Simulation summary

* B1 OZn, uniaxial strain ∥ [111]: -1%: PBEsol+D4 (remark: without LO-TO splitting) highest optical phonon frequency at Γ 248 cm^-1 [lab value: OZn (P63mc): highest zone-centre phonon 552 cm⁻¹ (the silent B1 mode, at 10 K, by inelastic neutron scattering, on a single crystal)]
* AlBeInSe2Te2 (space group C2): r2SCAN directionally averaged hole effective mass (harmonic mean) 0.391 m0, VRH shear modulus G 23.83 GPa, modulus of elasticity (Hill average) 59.91 GPa, highest zone-center phonon frequency of the computed cell 460.9 cm^-1, E_mix (ref. BeInAlSe4 and BeInAlTe4, both I-4) 15.53 meV per atom, isotropic Poisson ratio (VRH) 0.257
* PbFCl-type BaClF: HLE16 ε∞ (isotropic average) 2.463, directionally averaged long-wavelength refractive index 1.570, birefringence (ne − no) -0.011 [lab value: refractive index 1.64 (tetragonal, single value)]
* Be3CdS3Se (space group R3m): HSE06 theoretical bandgap 1.79 eV
* Mo2Si8TiW (space group P4/mmm): PET-OMat-S (machine-learned potential) wavenumber of the lowest-lying optical phonon at the Brillouin zone centre (negative if imaginary) 102.5 cm^-1
* OSc3Sn (space group Pm-3m): PBEsol bulk elastic modulus 110 GPa
* ZnTe (space group F-43m): PBEsol (remark: doubtful) static dielectric constant 11.4 [lab value: static permittivity 10.1 (zincblende, single crystal, clamped)]
* Fe2MnNi (space group P4/mmm), pressurized to 2.5 GPa: HSEsol net magnetization 2.67 μ_B/atom
* CsInBiH (space group P3m1): SG4 atomic volume 32.3 Å³/atom
* AgRbS4Y2 (space group P-6m2): PBEsol+SOC directionally averaged hole effective mass (harmonic mean) 1.474 m0
* Mg2CdZnSe4 (space group P3m1): r2SCAN directionally averaged hole effective mass (harmonic mean) 0.483 m0
* Ag2Au3Zn (space group P4/mmm), cell parameters taken from Ag2Pd3Zn: r2SCAN DOS near EF (about ±0.2 eV) 0.262 states/eV per atom
* PdPtSe4 (space group C2/m): r2SCAN+D3(BJ) wavenumber of the lowest-lying optical phonon at the Brillouin zone centre (negative if imaginary) 89.67 cm^-1
* AgCuSe6Sr2Y2 (space group Amm2): r2SCAN directionally averaged hole effective mass (harmonic mean) 0.570 m0
* ordered In0.25Al0.75N (space group P3m1), pressurized to 4 GPa: r2SCAN unit cell dimension a 3.181 angstrom, c-axis lattice parameter 10.40 angstrom, density 4.590 g/cm³, mean nearest-neighbour (NN) spacing 1.897 angstrom, minimum first-shell distance around N 1.854 angstrom, maximum first-shell bond length around nitrogen 2.057 angstrom
* GeNi2Ru2Si3Sr2 (space group C2): r2SCAN unit cell dimension a 5.707 angstrom, b-axis length 10.88 angstrom, c-axis lattice parameter 5.709 angstrom, density 6.104 g/cm³, mean nearest-neighbour (NN) spacing 2.509 angstrom, conventional unit cell angle β 90.16 degrees
* AsNiV (space group P-62m): MACE-MPA-0 (machine-learned potential) VRH shear modulus G 77.35 GPa, modulus of elasticity (Hill average) 201.0 GPa, elastic modulus C11 263.5 GPa, elastic modulus C12 115.2 GPa, elastic modulus C13 121.8 GPa, elastic modulus C33 255.6 GPa
* BaLu2Se3 (space group P-3m1): optB86b-vdW formation enthalpy -1.79 eV atom⁻¹
* AgO2Pd (space group Pmmm): r2SCAN+rVV10 DOS near EF (about ±0.2 eV) 0.403 states/eV per atom, average Fermi velocity 3.384 10⁵ m/s
* Mg3S5Se3Zn5 (space group P3m1): PET-OMat-S+D3(BJ) (machine-learned potential) bulk elastic modulus 64 GPa
* ordered Mg0.75Cd0.25O (space group Pmmm): SCAN0 theoretical lowest direct bandgap 5.540 eV
* PtSbSr (space group P-6m2): PBEsol (remark: doubtful: two programs disagree under PBEsol) ab-plane electron-phonon resistivity at 300 K 20.83 μΩ cm, c-axis electron-phonon resistivity at 300 K 107.2 μΩ cm, electron-phonon coupling constant λ 0.579
* PbSn4 (space group I4/m): PBEsol atomic volume 27.3 Å³/atom
* CdGa2Zr (space group P4/mmm): vdW-DF2 (remark: without LO-TO splitting) highest optical phonon frequency at Γ 169 cm^-1
* vacancy-ordered double perovskite Cl6Cs2Hf: HISS wavenumber of the lowest-lying optical phonon at the Brillouin zone centre (negative if imaginary) 37.69 cm^-1
* BeSiBi2 (space group I-42d): SCAN+rVV10 (remark: doubtful: the gap is so narrow that the bands may be inverted) electron effective mass m* 0.14 m0
* BaIn2MgPd2 (space group P-3m1): HSE06 atomic volume 25.2 Å³/atom
* orthorhombic B2Os (space group Pmmn), pressurized to 6 GPa: PBEsol electron-phonon coupling constant λ 0.456, electronic MFP λe (T = 300 K) 7.001 nm [lab value: B2Os (Pmmn) at ambient pressure: electron–phonon coupling constant 0.5 (by McMillan's formula, inverted McMillan formula)]
* Ag4Br5Na (space group I4/mmm), (001)-plane biaxial strain: -0.8%: HSE06 theoretical lowest direct bandgap 3.574 eV, energy relative to the unstrained structure 0.503 meV per atom, average in-plane stress (tensile positive) -0.412 GPa
* Ti4V4C3N (space group I4mm): BEEF-vdW atomic volume 11.6 Å³/atom
* Ag2Li2S4Ti (space group C222): r2SCAN electron effective mass m* 1.57 m0
* BeSSe3Zn3 (space group P3m1): PBEsol directionally averaged hole effective mass (harmonic mean) 0.344 m0, VRH shear modulus G 33.39 GPa, modulus of elasticity (Hill average) 86.54 GPa, elastic modulus C11 115.3 GPa, elastic modulus C12 50.73 GPa